DFT results

1. europium cadmium phosphide (EuCd2P2) in P-3m1, geometry: r2SCAN: HSE06 theoretical smallest direct band-gap energy Eg,dir 0.93 eV; vs expt.: band gap = 1.23 eV (4 K, infrared transmission edge)